Computed values

GGA-PBE run on rhombohedral CaSc2SnO6 in R-3, #148 finished: elastic Debye temperature = 554.4 K
revPBE+SOC run on SbP, two-dimensional (2D) nanosheet, biaxial strain ε∥ = +3% (remark: doubtful) finished: ionization potential = 4.31 eV
r²SCAN run on orthorhombic Hf2MoTi2N5 in Imm2, #44 finished: density of states within about 0.2 eV of the Fermi level = 0.459 states/eV per atom
GGA-PBEsol run on monoclinic LaAlO3 in P2_1/m, #11 finished: volume = 13.9 Å³ per atom [observed: LaAlO3 (Pm-3m): volume 11.08 Å³/atom (diffraction)]
GGA-PBEsol run on tetragonal PtCu2 in I4/mmm, #139 finished: density of states within about 0.2 eV of the Fermi level = 0.391 states/eV per atom, mean Fermi velocity = 7.592 10⁵ m/s
GGA-PBEsol run on orthorhombic ScCuZn in Cmcm, #63 finished: bulk modulus = 102 GPa
GGA-PBEsol run on monoclinic ScAlS2Se in P2/m, #10 finished: mean distance from the Al site to its 4 nearest neighbours = 2.327 Å
r²SCAN run on monoclinic SiMo4Ge7 in Pm, #6 finished: lattice constant a = 6.321 Å, lattice constant b = 3.439 Å, lattice constant c = 8.565 Å, density = 8.208 g/cm³, mean distance to the nearest neighbour = 2.580 Å, β of the conventional cell = 90.15 °
DFT-LDA run on rhombohedral ZnCl2 in R-3m, #166 (remark: doubtful) finished: hole mass (harmonic mean over directions) = 1.520 m_e
SevenNet-l3i5 (machine-learned potential) run on Ru4GeSn3 in R3 finished: elastic constant C44 = 27.90 GPa
GW (G₀W₀@PBE) run on rhombohedral GaAlAsSb in R3m, #160 finished: calculated smallest direct gap = 0.942 eV
SevenNet-0 (machine-learned potential) run on cubic CeZrNi4 in F-43m, #216, +2% [111] uniaxial strain finished: energy relative to the unstrained cell = 1.805 meV/atom, uniaxial stress, positive in tension = 1.975 GPa
PET-OMAD-S (machine-learned potential) run on cubic ZrC in Fm-3m, #225, in the unit cell of TaC finished: shear modulus (Hill average) = 209.9 GPa, Young's modulus (Hill average) = 539.1 GPa, elastic constant C11 = 898.8 GPa, elastic constant C12 = 175.2 GPa, elastic constant C44 = 143.4 GPa, Poisson's ratio (Hill average) = 0.284 [observed: unstrained ZrC (cubic, Fm-3m): shear modulus 170 GPa (293 K, polycrystal average from single-crystal data), Young's modulus 407 GPa (polycrystal, 293 K), Poisson's ratio 0.19]
HSE06@PBE run on monoclinic GeSiN2O in Cc, #9, (010)-plane biaxial strain: +1.5% finished: calculated smallest direct gap = 5.153 eV
SevenNet-l3i5 (machine-learned potential) run on orthorhombic BePbSeS in Pmm2, #25 finished: lowest optical phonon at the zone centre (negative if imaginary) = 58.13 cm⁻¹
r²SCAN run on tetragonal LaYCu2Sb4 in P4mm, #99 finished: volume = 24.0 Å³ per atom
GGA-PBE run on rhombohedral Zn2SnSiO6 in R3, #146 finished: formation energy = -1.72 eV per atom
revPBE run on cubic TaC in F-43m, #216 finished: density of states within about 0.2 eV of the Fermi level = 0.362 states/eV per atom, mean Fermi velocity = 6.886 10⁵ m/s, shear modulus (Hill average) = 78.60 GPa, Young's modulus (Hill average) = 210.8 GPa, energy relative to the rocksalt structure = 503.2 meV/atom [observed: TaC (B1, Fm-3m): shear modulus 220 GPa (300 K); TaC (Fm-3m): Young's modulus 579 GPa]
r²SCAN run on CaCu5-type YCo5 finished: density of states within about 0.2 eV of the Fermi level = 1.122 states/eV per atom, spin polarisation near the Fermi level = -76.68 %, largest spin moment on one atom = 1.885 μB [observed: ordered moment 1.72 μB (for Co, polarized neutron diffraction)]
GGA-PBEsol run on hexagonal Ag3Sb in P-6m2, #187, (0001)-plane biaxial strain: +2% (remark: doubtful) finished: density of states within about 0.2 eV of the Fermi level = 0.370 states/eV per atom, mean Fermi velocity = 9.200 10⁵ m/s
GGA-PBEsol run on tetragonal FePt2Ni5 in P4/mmm, #123, (001)-plane biaxial strain: -1.5% finished: volume = 11.6 Å³ per atom
GGA-PBE run on rhombohedral Y4Se3 in R-3m, #166 finished: density of states within about 0.2 eV of the Fermi level = 0.595 states/eV per atom
DFT-LDA run on rocksalt NaH, (001)-plane biaxial strain: +2% finished: energy relative to the unstrained cell = 1.789 meV/atom, mean in-plane stress, positive in tension = 1.116 GPa
GGA-PBE run on rhombohedral Na2TaNbO6 in R3, #146, -0.5% [0001] uniaxial strain finished: energy relative to the unstrained cell = 0.210 meV/atom, uniaxial stress, positive in tension = -0.854 GPa
GGA-PBEsol run on hexagonal Cd2SSe in P6_3mc, #186 finished: density = 5.308 g/cm³, mean distance to the nearest neighbour = 2.546 Å, lattice constant a = 4.202 Å, mean distance from the Cd site to its 4 nearest neighbours = 2.575 Å
HSE06@PBE run on HfSSe, two-dimensional (2D) nanosheet, uniaxial strain εxx = +0.8%, x ∥ shortest lattice vector finished: ionization potential = 6.12 eV
SevenNet-0 (machine-learned potential) run on monoclinic TiIr3O8 in P2/m, #10, +1% [001] uniaxial strain finished: volume = 11.0 Å³ per atom
PBE0@PBE run on hexagonal WMoSe4 in P-6m2, #187, uniaxial [0001] strain of -2.25%, laterally clamped finished: calculated band gap = 1.71 eV [observed: Mo0.5W0.5Se2 (monolayer, P63/mmc): optical gap 1.57 eV (monolayer, 300 K, photoluminescence)]
r²SCAN run on SiGe in Fm-3m finished: volume = 17.6 Å³ per atom
GGA-PBEsol run on monoclinic Y2GeSiO7 in Cm, #8 finished: hole mass (harmonic mean over directions) = 3.056 m_e
GGA-PBEsol run on orthorhombic KScRu2O6 in Amm2, #38 finished: density of states within about 0.2 eV of the Fermi level = 0.655 states/eV per atom, spin polarisation near the Fermi level = 15.48 %, largest spin moment on one atom = 0.370 μB
HSE run on hexagonal Fe3TlTe3 in P6_3/m, #176 finished: net magnetic moment = 1.11 μB per atom